{"formula": "CdPb3SSeTe2", "sg": "Cm", "xc": "LDA", "remark": "without LO-TO splitting", "highest zone-center phonon frequency [cm⁻¹]": 218}
{"formula": "BaSrCaAs2", "sg": "Cmc21", "xc": "rev-vdW-DF2", "remark": "doubtful: it includes the strain energy of another functional's geometry", "formation energy [eV per atom]": -1.2}
{"formula": "2H-WSe2", "case": "[11-20] axis strained uniaxially by +1.5%", "measured": "unstrained WSe2 (2H, P63/mmc): a = 3.282, c = 12.937 Å; unstrained WSe2 (hexagonal, P63/mmc): density 9 g/cm³", "xc": "r2SCAN+D3(BJ)", "lattice constant c [Å]": 13.04, "density [g/cm³]": 9.124, "mean distance to the nearest neighbour [Å]": 2.526, "shortest distance from Se to its first shell of neighbours [Å]": 2.526, "longest distance from Se to its first shell of neighbours [Å]": 2.538, "mean transverse strain [%]": -0.280}
{"formula": "BaHBrCl", "sg": "Pm", "case": "pressure: 4 GPa", "xc": "r2SCAN", "volume [Å³ per atom]": 24}
{"formula": "MgZn2In2Se6", "sg": "P1", "xc": "N12", "computed band gap [eV]": 1.0}
{"formula": "MgNbIrZn", "sg": "F-43m", "xc": "optPBE-vdW", "volume [Å³ per atom]": 16}
{"formula": "Ir3Ga2Al", "sg": "P4/mmm", "case": "+1.5% biaxial (001) strain at constant perpendicular cell length", "xc": "TM", "computed band gap [eV]": 0.0}
{"formula": "2H-SnS2", "sg": "P-3m1", "case": "+3.6% shear deformation between [0001] and [11-20]", "measured": "unstrained SnS2 (P-3m1): electron mobility 50 cm²/(V s) (single crystal)", "xc": "PBEsol on HSE06 bands + SOC", "electron mobility at 300 K (mean over directions) [cm²/(V s)]": 53.04}
{"formula": "In4PBi2Sb", "sg": "P-4m2", "xc": "MS-B86bl", "formation energy [eV per atom]": 0.0}
{"formula": "CaAl2As2", "sg": "R-3m", "xc": "r2SCAN+D4", "hole mass (harmonic mean over directions) [m_e]": 0.196}
{"formula": "MgTiAu4", "sg": "Cmmm", "xc": "r2SCAN", "formation energy [eV per atom]": -0.5}
{"formula": "α-CO", "sg": "P213", "case": "pressure: 1.5 GPa", "xc": "HSE06+D3", "computed smallest direct gap [eV]": 7.613}
{"formula": "AlBNP", "sg": "Pmm2", "xc": "HSE06", "volume [Å³ per atom]": 11}
{"formula": "TiHf2O6", "sg": "P-31m", "xc": "TM", "computed band gap [eV]": 2.3}
{"formula": "GaAlAs2", "sg": "Pmm2", "case": "cell parameters taken from GaAlP2", "xc": "DD-r2SCANH", "computed band gap [eV]": 2.0}
{"formula": "3R-TaS2", "measured": "TaS2 (Fmm2): volume 35.06 Å³/atom (diffraction)", "xc": "r2SCAN+D3(BJ)", "volume [Å³ per atom]": 19}